First-principles data

rock-salt strontium oxide by GW (G0W0@r2SCAN) -> computed band gap 5.61 eV [expt.: band gap = 5.77 eV]
TiPt2Au (space group P4/nmm) by r2SCAN -> computed band gap 0.00 eV
SnCdF4 (space group C2/c) by HSE06 -> computed band gap 3.39 eV
ScBaKGe2O7 (space group Cc) by an optimally tuned hybrid with spin-orbit coupling -> computed band gap 6.82 eV
PtPdSi3 (space group P63mc) by r2SCAN -> computed band gap 0.00 eV
Sc5AuCu4O10 (space group P63/mmc) by HSE06 -> computed band gap 3.21 eV
IrLa (space group Cmcm) by PBE -> computed band gap 0.00 eV
KBiSe2 (space group R-3m) by HSE06 -> computed band gap 1.75 eV [expt.: optical gap = 1.09 eV (at room temperature, by diffuse reflectance, on a powder)]
LaNaTe2 (space group R-3m) by r2SCAN+rVV10 -> computed band gap 1.76 eV
Ba2Na3KO4 (space group Cmme) by r2SCAN -> computed band gap 2.73 eV
AgCu2I3 (space group Imm2) by r2SCAN+rVV10 -> computed band gap 1.48 eV
CdZn4Cl10 (space group P42/n) by G0W0 with spin-orbit coupling -> computed band gap 6.41 eV
Al5Ni2Zr (space group I4/mmm) by r2SCAN -> computed band gap 0.00 eV
Ga2Rh2Ge (space group P-3m1) by r2SCAN -> computed band gap 0.00 eV
Cs3NO4 (space group Pmmn) by PBE -> computed band gap 3.33 eV
molybdenum dibromide dioxide (space group Cc) by r2SCAN+D4 -> computed band gap 1.58 eV